Computed values

* platinum rhenium sulfide (PtReS4) in C2/m, No. 12: r²SCAN+rVV10 formation energy -0.36 eV/atom
* 2H-YCuO2 in P63/mmc, +1.2% biaxial strain in the (10-10) plane: LDA mean electron effective mass 0.67 m_e
* In4NSb3 in I222, No. 23, P = 8 GPa: PBEsol (remark: doubtful: the k-mesh, or the interpolation on it, may be too coarse) density of states within about 0.2 eV of the Fermi level 0.457 states/eV per atom
* Ba2CaReO6 in I4/m: PET-OMat-S (machine-learned potential) volume 15.2 Å³/atom; vs lab value: volume 14.56 Å³/atom (diffraction)
* tantalum niobium cobalt phosphide (TaNb3Co4P4) in Pm, No. 6: MACE-MPA-0 (machine-learned potential) volume 12.8 Å³/atom
* strontium chromium oxide (Sr3Cr2O8) in R-3m, No. 166, +1.5% [0001] uniaxial strain: MACE-MPA-0 (machine-learned potential) energy relative to the unstrained cell 1.186 meV/atom, uniaxial stress, positive in tension 1.728 GPa
* Mg2Sn2PAs3 in Pm, No. 6: r2SCAN volume 27.0 Å³/atom
* BaMnCO3F2 in P6_3/m, No. 176, ferromagnetic configuration: r2SCAN calculated band gap 3.41 eV
* Ba3Cu6SiGe2 in C2/m, No. 12, +0.75% isotropic strain within the (001) plane: r2SCAN density of states within about 0.4 eV of the Fermi level 0.382 states/eV per atom, mean in-plane stress, positive in tension 1.386 GPa
* barium strontium manganese oxide (Ba3SrMn2O6) in C2, No. 5, in the Ba3SrCu2O6 lattice: PBEsol+DMFT largest lasting moment of a d shell in the paramagnet 4.704 μB, largest instantaneous moment of a d shell 4.735 μB
* silver uranium oxide (Ag2UO4) in Cmmm, No. 65: r2SCAN (remark: doubtful) lattice constant a 6.087 Å, lattice constant b 10.98 Å
* BeCd6Te7 in R3: PBEsol elastic Debye temperature 177.9 K
* K2CuC2O6 in Fdd2, at 3 GPa: r2SCAN net magnetic moment 0.09 μB/atom
* potassium tungsten oxide (K4WO5) in I4, No. 79, +2% isotropic strain within the (110) plane: PBEsol mean electron effective mass 0.68 m_e
* Co3Ag4Cu5 intermetallic in P3m1, No. 156: SevenNet-0 (machine-learned potential) volume 13.9 Å³/atom
* CO2 in Pnma, No. 62: HSE06+D3 (remark: doubtful: two programs disagree under rVV10) lattice constant a 9.169 Å
* He in Fm-3m, No. 225, P = 4.5 GPa: HSE06+D3 mean electron effective mass 0.83 m_e
* gadolinium copper oxide (GdCuO2) in P6_3/mmc, No. 194: r²SCANh net magnetic moment 1.75 μB/atom
* yttrium tungsten nitride (YWN3) in C2/c, No. 15, P = 7.5 GPa: HSE06 volume 13.7 Å³/atom
* Ba4Fe intermetallic in Pm-3m, No. 221: MS-B86bl net magnetic moment 0.42 μB/atom
* Lu2NBi in P4/nmm, No. 129: r²SCAN+SOC formation energy -1.43 eV/atom
* YGe2 in I41/amd, +2% biaxial strain in the (001) plane, other dimensions held: PET-OMat-S (machine-learned potential) energy relative to the unstrained cell 8.571 meV/atom, mean in-plane stress, positive in tension 3.012 GPa
* chalcopyrite AgAlTe2: PBEsol bulk modulus 50 GPa
* CeNF in R-3m, No. 166: HSE06 calculated smallest direct gap 2.260 eV, hole mass (harmonic mean over directions) 1.205 m_e, shear modulus (Hill average) 62.44 GPa, Young's modulus (Hill average) 161.7 GPa, elastic constant C11 218.8 GPa, elastic constant C12 93.70 GPa
* Y2IrCu3 in R-3m: r2SCAN density of states within about 0.2 eV of the Fermi level 0.573 states/eV per atom
* Co4PtFe intermetallic in Pmm2, No. 25: PBEsol formation energy -0.01 eV/atom
* CoNiAl2 intermetallic in P4/mmm, No. 123: r²SCAN+rVV10 volume 11.4 Å³/atom
* Ge2Si in I4/mcm, No. 140: RPA@r²SCAN formation energy 0.60 eV/atom
* PbLaBiZrO6 in R3: PBEsol median energy of the optical transitions 6.129 eV
* IrAg2Cu2Al5 intermetallic in Cm, No. 8: r2SCAN formation energy -0.29 eV/atom
* lanthanum indium nitride (La6In2N) in Fm-3m, No. 225: LDA (VWN) density of states within about 0.2 eV of the Fermi level 1.000 states/eV per atom
* scandium copper oxide (ScCuO3) in R-3c, No. 167, in the GdCuO3 lattice: WC calculated band gap 0.00 eV